Formula & Symmetry & Case & experiment & Theory & Volume [A^3/atom] \\
\hline
rock salt SrO & Fm-3m, No. 225 & - & volume = 14.99 Å³/atom (diffraction) & SevenNet-l3i5 (machine-learned potential) & 17.6 \\
La2PdCuGe2 & P-6m2, No. 187 & +0.8% [1-100] uniaxial strain & - & HISS & 22.8 \\